Simulation summary

formula & symmetry & case & method & remark & result & expt. \\
\hline
VZr$_{2}$Si$_{2}$ & P4/mbm & - & SCAN+rVV10 & doubtful: it includes the strain energy of another functional's geometry & formation energy -0.80 eV per atom & - \\
Hg$_{3}$PbSSe$_{3}$ & P3m1 & - & M05 & doubtful & calculated smallest direct gap 1.942 eV & - \\
ordered K$_{0.25}$Cs$_{0.75}$I & Cmmm & - & HSE06 hybrid DFT & - & formation energy -1.73 eV per atom & - \\
SnLiNaTeO$_{6}$ & R3 & - & DFT (PBEsol) & - & median energy of the optical transitions 8.762 eV & - \\
Ge$_{3}$Sn$_{8}$C & P3m1 & under biaxial strain of -1.5% in the (0001) plane & r2SCAN meta-GGA & - & lattice constant a 4.257 Å; lattice constant c 21.55 Å; density 5.790 g/cm³; mean distance to the nearest neighbour 2.542 Å; shortest distance from Sn to its first shell of neighbours 2.522 Å; longest distance from Sn to its first shell of neighbours 2.833 Å & - \\
ordered Mg$_{0.25}$Cd$_{0.75}$Se & P$\bar{4}$m2 & - & r2SCAN meta-GGA & - & volume 28.2 Å³ per atom & - \\
FeB & Cmcm & +0.5% uniaxial strain along [010] & CHGNet 0.3.0 (machine-learned potential) & - & volume 8.0 Å³ per atom & unstrained FeB (Pnma): volume 8.23 Å³/atom (300 K, diffraction) \\
Sc$_{2}$NaRbS$_{4}$ & P$\bar{6}$m2 & - & PET-MAD-S 1.6+D3(BJ) (machine-learned potential) & - & formation energy -2.11 eV per atom & - \\
Al$_{2}$GaIn$_{2}$N$_{5}$ & I$\bar{4}$m2 & - & DFT (PBEsol) & - & calculated smallest direct gap 0.968 eV & - \\
MnCu$_{4}$Te$_{3}$Se & Cm & - & DFT (PBEsol) & - & calculated band gap 0.00 eV & - \\
CoNi$_{6}$Si$_{7}$ & P4/mmm & under biaxial strain of -0.5% in the (100) plane & HSE06 hybrid DFT & - & density of states within about 0.4 eV of the Fermi level 0.220 states/eV per atom; energy relative to the unstrained cell 0.241 meV/atom; mean in-plane stress, positive in tension -0.359 GPa & - \\
Ga$_{2}$In$_{2}$P$_{3}$As & Pm & under biaxial strain of -0.75% in the (001) plane & DFT (PBEsol) & doubtful: the gap is so narrow that the bands may be inverted & hole mass (harmonic mean over directions) 0.108 m_e & - \\
MgNa$_{2}$H$_{4}$ & I4/mmm & - & RPA@PBEsol & doubtful: it includes the strain energy of another functional's geometry & formation energy -0.27 eV per atom & - \\
CoNb$_{8}$ & I4/mmm & - & r2SCAN meta-GGA & - & density of states within about 0.2 eV of the Fermi level 0.886 states/eV per atom & - \\
stannite Cu2HgGeS4 & I-42m & +1% biaxial strain in the (100) plane & HSE06 hybrid DFT & - & calculated smallest direct gap 1.165 eV; energy relative to the unstrained cell 0.983 meV/atom; mean in-plane stress, positive in tension 0.784 GPa & unstrained Cu2HgGeS4 (high-temperature orthorhombic, Pmn21): band gap 1.6 eV \\
Hg$_{3}$Be$_{3}$SeTe$_{5}$ & P3m1 & +1% strain applied along the [0001] axis & HSE06 hybrid DFT & - & calculated band gap 0.31 eV & - \\